β-PbO (Pbcm) / G0W0 with spin-orbit coupling / calculated bandgap 3.02 eV [measured: band gap = 2.7 eV (orthorhombic, indirect)]
Hf₃MoTc₂Ge₃ (Amm2) / r2SCAN meta-GGA / logarithmic average phonon frequency ω_log in r2SCAN 15.2 meV / intrinsic London penetration depth calculated with r²SCAN 106 nm / coherence length ξ of the defect-free superconductor calculated with the r2SCAN functional 471 nm / r2SCAN product λ⟨ω²⟩ of EPC constant and mean square phonon frequency 139 meV²
InGaSe₃ (Cc) / r2SCAN meta-GGA / ε_s 10.8
CsAc(CO₃)₂ (R3̄m) / r2SCAN meta-GGA / theoretical density 4.39 g cm⁻³ / crystal binding energy relative to isolated atoms 5.92 eV atom⁻¹
RbGeF₃ (Amm2) / r2SCAN meta-GGA / high-frequency dielectric constant ε_∞ 2.49 / lowest optical phonon frequency at Γ -208 cm-1 / highest zone-centre vibrational frequency including the LO shift 560 cm-1
ZnSnTe₅ (I4̄), gap: own, wavelength: 589, thickness: 500 / r2SCAN+rVV10 with independent particles and r2SCAN+rVV10's gap / high-frequency dielectric constant ε_∞ in the independent-particle approximation 15.44
RbNbO₃ (R3m) / HSE06 hybrid DFT / mean atomic volume 13.7 Å^3/atom [measured: RbNbO3 (P-1): volume = 17.27 Å³/atom (diffraction)]
LaRuIr₂Si₂ (Cmmm) / r2SCAN meta-GGA / theoretical density 11.27 g cm⁻³ / energy above the lowest-energy combination of other phases 29 meV/atom / crystal binding energy relative to isolated atoms 6.56 eV atom⁻¹ / electronic density of states at the Fermi level N(E_F) 0.34 per eV per atom